- tritin tetroxide [P4_2/mbc]: r²SCAN volume 16.8 Å³ per atom
- Hf2Mo2C3 [R-3m]: r²SCAN volume 12.4 Å³ per atom
- Ga2Si2O7 [P2_1/c]: r²SCAN+rVV10 volume 10.8 Å³ per atom
- MoCr2MnAl2 [P4mm]: r²SCAN volume 14.0 Å³ per atom
- Mg15Hf48FeN16 [Fmm2], no spin: r²SCAN volume 17.6 Å³ per atom
- Ta2RhAl3 [P63/mmc]: r²SCAN volume 15.2 Å³ per atom
- NbTe5 [Cmcm]: r²SCAN+rVV10 volume 32.3 Å³ per atom
- Nb2Fe3Co [P6_3/mmc]: r²SCAN volume 13.6 Å³ per atom
- Ba2SrIrO6 [C2/m]: r²SCAN+rVV10 volume 15.5 Å³ per atom; vs experimental value: Ba2SrIrO6 (R-3m): volume = 15.63 Å³/atom (298 K, diffraction)
- HoPd6Cu6 [Immm]: r²SCAN volume 14.2 Å³ per atom
- Sc3SiS2 [Cmcm]: r²SCAN volume 17.8 Å³ per atom
- DyPaO4 [P4/mmm]: r²SCAN volume 12.8 Å³ per atom
- SrLaGa3O7 [Cmm2]: r²SCAN volume 14.4 Å³ per atom
- In4Sb3P [Pmm2]: r²SCAN+rVV10 volume 32.1 Å³ per atom
- Nb5Pd2 [I4/mmm]: r²SCAN+rVV10 volume 17.0 Å³ per atom
- CuTiPS5 [P-1]: HSE06+D3 volume 19.6 Å³ per atom
- MgZn2In [P4/mmm], NSP calculation: r²SCAN+rVV10 volume 18.1 Å³ per atom
- RbIr2Sb2 [I4/mmm]: r²SCAN volume 26.6 Å³ per atom
- Tm2AlSi2 [Immm]: r²SCAN volume 19.4 Å³ per atom; vs experimental value: volume = 19.32 Å³/atom (diffraction)
- Cs2Rb4O [I4/mmm]: r²SCAN volume 76.2 Å³ per atom
- InGe2Bi [I-42d]: r²SCAN+rVV10 volume 30.4 Å³ per atom
- BaSrZnWO6 [F-43m]: r²SCAN+rVV10 volume 12.9 Å³ per atom
- Mg15Hf48SnN16 [Fmm2]: r²SCAN volume 17.7 Å³ per atom
- Bi8Sb7AsO32 [P-1]: r²SCAN volume 12.9 Å³ per atom
- Sc3VO6 [R-3]: r²SCAN volume 11.5 Å³ per atom
- Pr7Ni8AlBi8 [F-43m]: HSE volume 23.8 Å³ per atom
- TiNi2Cu [Pmmn]: r²SCAN volume 11.8 Å³ per atom
- BiTiNbO6 [P1]: r²SCAN+rVV10 volume 13.3 Å³ per atom
- NaMo6Se8 [R-3]: r²SCAN volume 21.4 Å³ per atom; vs experimental value: volume = 20.66 Å³/atom (300 K, diffraction)
- β1-NiZn [P4/mmm]: r²SCAN volume 11.6 Å³ per atom; vs experimental value: volume = 12.19 Å³/atom (diffraction)
- CoSi4 [I4/mmm]: r²SCAN volume 13.9 Å³ per atom
- V2O(PO4) [I41/amd]: r²SCAN volume 11.2 Å³ per atom